Computed values

| compound | symmetry | case | theory | remark | volume [Å³ per atom] | observed |
|---|---|---|---|---|---|---|
| ordered MoS0.25Se0.25Te1.5 | P3m1 | (0001) plane strained biaxially by -1.6% | r2SCAN+rVV10 | - | 23 | - |
| cadmium thiogallate (CdGa2S4) | - | - | WC | - | 22 | volume 22.37 Å³/atom (diffraction) |
| Si6C | R3m | -0.75% [11-20] uniaxial strain | Tersoff (force field) | - | 17 | - |
| Zr4Hf2C3N3 | C2/m | (100) plane strained biaxially by +1.2% | PET-OMAD-S (machine-learned potential) | - | 12 | - |
| Ga6PdCe | P4/mmm | (100) plane strained biaxially by -1% | DFT (r2SCAN) | - | 18 | - |
| FePd | R-3m | -3% biaxial strain in the (10-10) plane | MEAM (force field) | - | 13 | - |
| TlSe | P63/mmc | - | rSCAN | - | 33 | TlSe (I4/mcm): volume 28.02 Å³/atom (diffraction) |
| Hf2PbBaO6 | P4/mmm | under 2.5 GPa | r2SCAN+rVV10 | - | 14 | - |
| AlB5P6 | Amm2 | - | rev-vdW-DF2 | - | 17 | - |
| zinc-blende gallium monoarsenide | F-43m | under 4 GPa | MACE-MPA-0 (machine-learned potential) | - | 22 | GaAs (F-43m) at ambient pressure: volume 22.59 Å³/atom (diffraction) |
| MoSeTe | P3m1 | - | rev-vdW-DF2 | - | 23 | - |
| Sc5Al3N8 | R-3m | at 8 GPa | DFT (r2SCAN) | - | 10 | - |
| PtMnTe2 | P-3m1 | -1.5% [11-20] uniaxial strain | MACE-MPA-0 (machine-learned potential) | - | 24 | - |
| zirconium(IV) fluoride | Ccce | under 6 GPa | r2SCAN+D3(BJ) | - | 11 | ZrF4 (P42/m) at ambient pressure: volume 12.04 Å³/atom (293 K, diffraction) |
| Bi2PdPtSc2 | R3m | - | SevenNet-0 (machine-learned potential) | - | 23 | - |
| Ni12PdCoMn2 | I4/mmm | - | PET-OMat-S (machine-learned potential) | - | 11 | - |
| yttrium orthoniobate | P-4m2 | under 5 GPa | SevenNet-0 (machine-learned potential) | - | 11 | YNbO4 (C2/c) at ambient pressure: volume 12.36 Å³/atom (diffraction) |
| TiTaCu6 | Pmm2 | - | EAM (force field) | doubtful: it relaxed to a cell whose proportions differ from the given one's by over 8% | 13 | - |
| AlNa2BC2 | P-6m2 | under 2 GPa | DFT-PBEsol | - | 12 | - |
| TaSTe | P-6m2 | - | r2SCAN+D3(BJ) | - | 23 | - |
| WHf | Pm-3m | - | DFT (r2SCAN) | - | 18 | - |
| ordered AlSe0.5S0.5 | P-6m2 | - | PBE+D3(BJ) | - | 23 | - |
| TaSbO5 | Cmmm | under 20 GPa | PET-OMAD-S (machine-learned potential) | - | 16 | - |
| iron trigallide | P4_2/mnm | - | DFT-PBE | - | 16 | volume 16.07 Å³/atom (diffraction) |